First-principles data

crystal; space group; case; experiment; functional; remark; phonon resistivity ρ_ph perpendicular to c at T = 300 K [μΩ-cm]; c-axis electron-phonon resistivity at 300 K [μΩ-cm]; total EPC strength λ; electronic mean free path ℓ at 300 K [nm]
Y₂CuTe; R3m; -; -; r2SCAN meta-GGA; -; 108.4; 91.46; 0.673; 2.271
La3PdAl3Si2; P-62m; -; -; r2SCAN meta-GGA; -; 117.5; 134.5; 0.814; 2.775
MgMo4AlC2; P-6m2; -; -; r2SCAN meta-GGA; -; 15.01; 51.58; 0.373; 6.478
HfMo₅; P4/mmm; -; -; r2SCAN meta-GGA; -; 5.757; 8.576; 0.238; 16.28
Mg₅Cu; P6̄2m; -; -; r2SCAN meta-GGA; -; 6.877; 5.250; 0.230; 22.87
CuHfSn; P63mc; on the lattice of CuTiSn; -; r2SCAN meta-GGA; -; 62.96; 14.41; 0.307; 8.558
Sc₃AlN; P6₃/mmc; -; Sc3AlN (Pm-3m): resistivity = 41.2 μΩ cm (single crystal, film, 295 K); DFT (PBEsol); doubtful; 59.51; 41.87; 0.228; 4.537
Lu₃As₂S; P3̄m1; same cell size and shape as Sc₃As₂S; -; r2SCAN meta-GGA; -; 13.82; 16.52; 0.238; 13.98